Calculated properties

r2SCAN ΔSCF gives a Ti atom (bonded to 1 F at 1.98 Å and 5 N at 2.03 to 2.22 Å; bonded to the added F; in the electrode's outer plane against the amorphous HfO2) at interstitial F (1.8 Å into the amorphous HfO2 from the electrode's outer plane) in a stack of a-HfO2/a-SiO2 between TiN(001) electrodes with 1.7 extra O atoms per nm² (remark: atoms' shifts narrowly missed their lab check; one small model of the interface; includes a wider rearrangement of the stack) a core-level Ti 2p binding-energy shift (relative to the same atom without the defect) of 0.22 eV.
PBE0-D3(BJ) on r2SCAN+rVV10 geometries gives the reaction Si-H + CH3OH → Si-OCH3 + H2 of one molecule with one Si-H bond in amorphous Si44N62H26 (a model of SiN:H at 20 at.% H concentration) (for one representative 1.47 Å bond, attacked Si with Si–H 1.47 Å and Si–N 1.69, 1.70 and 1.71 Å, leaving H bonded to 1 Si) (remark: the glass is a bond-switching model) a theoretical gap of the cell at Γ (before the molecule comes) of 5.20 eV, a theoretical gap of the cell at Γ (with the molecule beside it, before it reacts) of 5.19 eV, a theoretical gap of the cell at Γ (at the transition state) of 5.24 eV and a theoretical gap of the cell at Γ (in the product) of 5.25 eV.
rev-vdW-DF2 predicts that single aluminum adatom on suspended monolayer TaS2 (1H polytype) without defects (remark: not checked against measurements) has a barrier to pass through the sheet from where it lands of 3.32 eV.
optB88-vdW//r2SCAN+rVV10 gives trichloro(cyclopentadienyl)hafnium adsorbed on Cu2O(100) slab with 5.6 bridge-bonded OH per nm² (native Cu oxide model) (1.43 nm² periodic slab model) (remark: not checked against measurements; includes a rearrangement of the surface) a molecular adsorption energy (negative if bound) of -1.26 eV.
r²SCAN gives an In atom (bonded to 5 O; to 6 O without the defect; 2.45 Å from the defect) at an O vacancy (charge +2; the missing O was bonded to 2 In and 1 Zn; nearest metals Zn at 2.1 Å, In at 2.4 Å, In at 2.4 Å, Zn at 3.0 Å and In at 3.3 Å) in amorphous In-Ga-Zn-O (In:Ga:Zn = 5:1:6) (remark: such values missed their lab check, which had only other elements; a learned potential made the glass; includes a lasting rearrangement of the glass) a quadrupole coupling C_Q of ¹¹⁵In of 131 MHz and a field-gradient asymmetry η of 0.40.
LAK predicts that Ti2PbC (No. 194) (remark: not checked against measurements) has a product ρλ of resistivity and mean free path (constant mean free path, along a) of 9.42 ×10⁻¹⁶ Ω m², a product ρλ of resistivity and mean free path (constant mean free path, along c) of 36.6 ×10⁻¹⁶ Ω m² and a product ρλ of resistivity and mean free path (constant mean free path, averaged over directions) of 12.5 ×10⁻¹⁶ Ω m².
transition-state theory on rev-vdW-DF2//r2SCAN+rVV10 gives the etch step *OH + *OH → *O + H2O(g) (H2O forming from OH and a neighbouring OH; once the site has reacted with 2 HF) on bare anatase TiO2(101) (in-plane supercell area: 1.16 nm2) (remark: not checked against measurements; the initial surface may have a lower form; the products lie above the transition state) a log10 of the rate constant of crossing the barrier in s⁻¹ (25 °C) of 3.7, a log10 of the rate constant of crossing the barrier in s⁻¹ (250 °C) of 7.3 and a log10 of the rate constant of crossing the barrier in s⁻¹ (600 °C) of 9.1.
r2SCAN+rVV10 gives the etch step (*NH)2(*O)SiF + HF(g) + H2O(g) → (*NH)(*O)SiF2 + *NH2 + H2O(g) (HF breaking the Si-N back bond, with H2O as the proton's relay) on a-Si2N2O slab carrying 1.7 NH2, 3.4 OH and 3.4 NH per nm² of surface (cleaving the 1.71 Å bond of the Si initially bound to F, O, N and N at 1.59, 1.64, 1.69 and 1.71 Å, respectively, 1.18 nm² slab cell) (remark: one patch of a glass that a learned potential made; one site of one small amorphous model; the surface is metastable, as it has a lower form) a zero-point correction to the activation barrier (from the adsorbed state) of -0.04 eV, a zero-point correction to the transition-state energy (relative to the separated reactants) of 0.18 eV and a zero-point correction to the co-adsorption energy of both molecules before reaction of 0.21 eV.
harmonic transition-state theory on r2SCAN+rVV10//rev-vdW-DF2 predicts that the decomposition of surface-bound CH2C(O)CHNCH to surface-bound CH2C(O)CHNC and hydrogen adatom on Cu(111) (remark: the same calculation in rev-vdW-DF2 missed its lab check on barriers) has a log10 of the forward rate constant in s⁻¹ (200 °C) of 5.6, a log10 of the forward rate constant in s⁻¹ (300 °C) of 6.9, a log10 of the forward rate constant in s⁻¹ (400 °C) of 7.8 and a log10 of the backward rate constant in s⁻¹ (300 °C, per site at unit coverages) of 5.3.
HSE06 on r2SCAN+rVV10 geometries gives wurtzite GaN alloyed with Zn and Ti at 25% and 25% of the cation sites, respectively (stress-free, Ga24Zn12Ti12N48 SQS supercell, one configuration) (remark: this method missed its lab check) a theoretical band gap (counting any defect levels) of 2.3 eV.
r2SCAN-D4//ωB97X-D3(BJ) predicts that gaseous Nb(NtBu)Cl2 (name: (tert-butylimido)dichloroniobium) (remark: not checked against measurements; a ground state's spin is unsure) has an adiabatic electron affinity of 1.57 eV and an anion vertical detachment energy of 1.82 eV.
harmonic transition-state theory on RPBE//rev-vdW-DF2 gives the reaction Co(CH3NC(CH3)NCH2)(Me-amd)* → Co(Me-amd)* + CH3NC(CH3)NCH2* on Co(0001) (Me-amd: N,N'-dimethylacetamidinate) a log10 of the forward rate constant in s⁻¹ (200 °C) of 6.8, a log10 of the forward rate constant in s⁻¹ (300 °C) of 8.1, a log10 of the forward rate constant in s⁻¹ (400 °C) of 9.0 and a log10 of the backward rate constant in s⁻¹ (300 °C, per site at unit coverages) of -1.6.
LDA on r2SCAN+rVV10 geometries gives erbium substituted on the hafnium site at the 180° domain wall on (010) in ferroelectric Pca2_1 Hf0.5Zr0.5O2 (Pbca-type DW (tetragonal-mode reversal, no polar-layer shift), alternating (001) cation planes, charge state -1, defect site (0, 0, 0) of the nonpolar parent, 53 Å² of DW per defect, DW migration with O crossing the cation plane) (remark: not checked against measurements; uncorrected for its images' field, which can attract the wall) a barrier for the wall to step through the defect (easier direction) of 0.822 eV, a barrier for the wall to step through the defect (harder direction) of 0.863 eV, a highest overall climb for the wall to pass the defect (easier direction) of 0.827 eV and a highest overall climb for the wall to pass the defect (harder direction) of 0.863 eV.
HSE06 (partly with r2SCAN force constants) + T-matrix and Boltzmann transport predicts that an Er_Si center in zincblende Ge0.5Si0.5 (ordered model, q = +1, Er relaxed off-site, without phonon–carrier scattering, n_def = 1×10²⁰ cm⁻³) (remark: the same calculation in r2SCAN missed its lab check on dopants that give free carriers; rough, as its electronic state depends on the k-points; the real, disordered material conducts heat much less well) has a lattice thermal conductivity at 300 K (with only the defect's mass change) of 48.0 W/(m K) and a lattice thermal conductivity at 300 K (with only the defect's force-constant change) of 34.5 W/(m K).
optB86b-vdW on r2SCAN geometries predicts that Co on N's site in MoN (Pnma) (remark: not checked against measurements; the perfect host can distort, which makes this less sure) has a solution energy (against bulk Co and N2) of 4.26 eV.
r2SCAN+rVV10 predicts that a C atom (bonded to 3 H and Pt; one of 3 alike) of intact adsorbed Pt(MeCp)Me3 on pristine α-Al2O3(0001) (0.73 nm⁻² coverage) has a bond length C-H of 1.09 Å, a bond length C-Pt of 2.05 Å and a height above the adsorbate-free surface's top heavy atom of 5.7 Å.
r²SCAN predicts that a Be_Ga center in ZB gallium(III) arsenide (net charge -1 e) has a displacement of Be from the lattice site of 0.01 Å.
HISS gives a Si dangling bond with two Ge back bonds and one O back bond near the interface between a HfO2/SiO2 stack and Si0.75Ge0.25(001) strained to the Si lattice constant (0.4 Å into the Si0.75Ge0.25 from interface 4, the lower (001) face of Si0.75Ge0.25 against SiO2, total charge 0, reaction: Si-H + NH3 → Si-NH2 + H2) (remark: one path at one site in one model; the products have a lower arrangement; not checked against measurements) a reverse barrier of 1.48 eV.
PBEsol on rescaled r2SCAN geometries predicts that a free-standing 0.62 nm thick (111) film of NiSi2 (Fm-3m) (6 atomic layers, both faces Si-terminated and cut 0.78 Å above the next Ni layer, with 8 Cl atoms/nm² adsorbed in an ordered layer on the top face) (remark: not checked against measurements) has an adsorption energy per Cl atom (against ½ Cl2, negative if bound, without zero-point energy) of -1.88 eV.
harmonic transition-state theory on optB88-vdW//rev-vdW-DF2 gives H abstraction from adsorbed cyclo[CH2CH2CH2CHCH] giving adsorbed cyclo[CH2CH2CHCHCH] and adsorbed H on Ni-terminated δ-Ni2Si(100) (b < a < c setting) (remark: the same calculation in rev-vdW-DF2 missed its lab check on barriers) a log10 of the forward rate constant in s⁻¹ (200 °C) of 4.0, a log10 of the forward rate constant in s⁻¹ (300 °C) of 5.7, a log10 of the forward rate constant in s⁻¹ (400 °C) of 6.8, a log10 of the backward rate constant in s⁻¹ (300 °C, per site at unit coverages) of 8.5 and a log10 of the reaction probability per collision from the gas (300 °C) of 0.0.
rev-vdW-DF2//r2SCAN+rVV10 predicts that the reaction C2H2N3* + H* → triazole at a full inhibitor layer of 1,2,4-triazole (bound by triazole + OH* → C2H2N3* + H2O; 3.4 per nm²) on amorphous SiO2 with 4.1 OH per nm² (1.45 nm² cell) (remark: r2SCAN+rVV10 missed its lab check on layers' densities and losses; a lower path may exist; one patch of a glass that a learned potential made; the products lie above the transition state; the slab has a lower form) has an activation barrier of 0.91 eV.
optB88-vdW//rev-vdW-DF2 predicts that the (102) face of iridium monosilicide (IrSi) (No. 62) (outer planes as cut: Si/Ir/Si/Si at depths of 0.0/0.3/0.4/0.7 Å, axes: 5.6 × 3.3 × 6.3 Å) (remark: not checked against measurements) has a work function of 5.0 eV. When IrSi (Pnma) is measured, the work function is 5.08 eV (photoemission in UHV).
r2SCAN+rVV10 predicts that TMIn adsorbed on the clean Ta(110) surface (coverage 0.81 × 10¹⁴ cm⁻², molecular state) (remark: this method missed its lab check; at best metastable, as a reacted form is lower in r2SCAN+rVV10) has an adsorption energy (negative if bound) of -2.56 eV.
r2SCAN+rVV10//rev-vdW-DF2 gives the decomposition of surface-bound CHOH to surface-bound COH and hydrogen adatom on Mo(110) (remark: not checked against measurements) a reaction energy (each species adsorbed separately) of -0.83 eV.